In experiments on unstrained PtSe2 (P-3m1), the volume is 20.18 Å³/atom (diffraction).
Q: What does optB88-vdW give for 1T-PtSe2 [P-3m1, #164] (-1% uniaxial strain along [1-100]) (remark: doubtful: it relaxed to a cell whose proportions differ from the given one's by over 8%)?
A: The cell volume per atom is 21.8 Å^3/atom.